According to DFT (PBEsol), trigonal CuPdSn$_{2}$ [#164] has a mean atomic volume of 19.0 Å^3/atom.
According to SevenNet-0 (machine-learned potential), trigonal CaSb$_{2}$Zn$_{2}$ [#164] (external pressure of 1.5 GPa) has a mean atomic volume of 25.5 Å^3/atom. When CaSb2Zn2 (P-3m1) at ambient pressure is measured, the volume is 25.50 Å³/atom (diffraction).